Measurements on SrTiO3 (perovskite, Pm-3m) find a band gap of 3.26 eV. According to r²SCAN, SrTiO3 (strontium titanium trioxide) [No. 74] has a computed energy band gap of 2.31 eV.
At the HSE12 level, CsHgInCl6 [P312] shows a computed energy band gap of 4.62 eV.
According to HSE, Pd4HfLu3 [No. 8] (ε_[001] = +1.6%, uniaxial) has a computed energy band gap of 0.00 eV.
According to HSE, KAuI2 [P63/mmc] has a computed energy band gap of 4.10 eV.
At the DSH level, half-Heusler PtTiGe (uniaxial ε_[001] = +2%, ε⊥ = 0) shows a computed energy band gap of 1.28 eV.
Experiment gives AlN (F-43m) a band gap of 5.34 eV (zincblende). At the AM05 level, zinc-blende aluminium nitride shows a computed energy band gap of 3.20 eV.
At the HSE level, SrCsAs [No. 129] shows a computed energy band gap of 1.64 eV.
According to r²SCAN, ordered TiGa0.5Al0.5 [No. 225] has a computed energy band gap of 0.00 eV.
According to GGA-PBEsol, NiFeZr4 [No. 97] has a computed energy band gap of 0.00 eV.
Experiment gives CaO (Fm-3m) a band gap of 6.9 eV (rocksalt). At the LDA (VWN) level, CaO (burnt lime) shows a computed energy band gap of 3.48 eV.
According to HSE, MgSiF6 (magnesium fluosilicate) [No. 225] has a computed energy band gap of 9.95 eV.
According to HISS, SnCa3Se4 [No. 123] (P = 1 GPa) has a computed energy band gap of 0.72 eV.
At the r²SCAN level, BaCu3O4 [Cmmm] (+1.5% uniaxial strain along [001]) shows a computed energy band gap of 0.47 eV.
At the r2SCAN+D3(BJ) level, VPtS3Se [P3m1] shows a computed energy band gap of 0.00 eV.
At the DD-r2SCANH level, KHF2 (potassium acid fluoride) [No. 166] shows a computed energy band gap of 13.30 eV.
When unstrained PbLi2GeS4 (I-42m) is measured, the band gap is 2.41 eV. According to GGA-PBEsol, PbLi2GeS4 [No. 121] (ε_[001] = -2.4%, uniaxial) has a computed energy band gap of 2.12 eV.
At the HSE level, MgCaK2F6 [No. 225] shows a computed energy band gap of 8.98 eV.
According to HSE, Al2Ta3Ti3C4 [No. 164] has a computed energy band gap of 0.00 eV.
Experiment gives unstrained Cu2ZnSiS4 (wurtz-stannite, Pmn21) a band gap of 2.99 eV (indirect, E perpendicular to c, extrapolated to 0 K). According to HSE, Cu2ZnSiS4 [Pmn21] (-1.5% biaxial strain in the (001) plane) has a computed energy band gap of 2.78 eV.
According to r2SCAN+rVV10, ordered Sc0.8Ga0.2N [No. 87] has a computed energy band gap of 0.93 eV.
According to SCAN0, Rb2TiCl4Br2 [I4/mmm] (+2.4% biaxial strain in the (001) plane) has a computed energy band gap of 4.01 eV.
At the r²SCAN level, Cs2SCl4Br2 [No. 139] shows a computed energy band gap of 2.05 eV.
At the r²SCAN level, AuAgBa2O4 [No. 12] shows a computed energy band gap of 0.95 eV.
Experiment gives CuAl2 (CuAl2 type, I4/mcm) a band gap of 0 eV (a metal, no gap). According to r2SCAN+SOC, CuAl2 [No. 15] has a computed energy band gap of 0.00 eV.